compound & symmetry & functional & volume [Å³/atom] & lab value \\
\hline
Tl₃TaS₄ & I4̄3m & HSE06 & 29.7 & volume = 28.20 Å³/atom (diffraction) \\